First-principles data

Formula, Space group, System, expt., Theory, Remark, V/N [Å3/atom]
ZrTi₂VC₄, "Pmmm, no. 47", -1.2% isotropic strain within the (001) plane, -, GFN1-xTB (tight binding), -, 9.8
GeSi₂, "P3̄m1, no. 164", -2% isotropic strain within the (0001) plane, -, LDA, -, 19.6
ZrTeSe, P3m1, -, -, PBE+D3(BJ), -, 26.2
LaSc₂BO₆, "R32, no. 155", -, -, SevenNet-l3i5 (machine-learned potential), -, 12.1
Li₄Rh₂ZnPb, "R3m, no. 160", -, -, PBE, -, 15.0
O'3-NaMnO₂, -, -, volume 10.70 Å³/atom (diffraction), PBEsol, not the ground state, 10.8
infinite-layer SrFeO₂, -, without spin polarization, SrFeO2 (P4/mmm): volume 13.84 Å³/atom (diffraction), PBE+U, doubtful: the cell isn't fully relaxed, 13.3
Ba₂SnTiO₆, "P4/mmm, no. 123", external pressure of 4 GPa, -, r2SCAN, -, 13.2
SnSi3O8, Cmmm, Cmm2 order, -, SevenNet-0 (machine-learned potential), -, 9.1
TiGeO₄, "Cmmm, no. 65", -, -, PBEsol, -, 10.0
InAl₂As₂Sb, "P3m1, no. 156", -, -, r2SCAN, -, 26.7
RbAsF₆, "R3̄, no. 148", external pressure of 3 GPa, -, PET-OMat-S+D3(BJ) (machine-learned potential), -, 14.5
YSc₃Ga₃N₇, "R3m, no. 160", -, -, PBEsol, -, 10.9
WRuO4, Cmmm, -1.5% biaxial strain in the (100) plane, -, PBE, -, 10.8
GaAl3N4, Cm, -1% biaxial strain in the (001) plane, -, PET-OMAD-S (machine-learned potential), -, 10.6
NaIn₂CrF₆, "Fm3̄m, no. 225", -, -, PBE+U, -, 15.8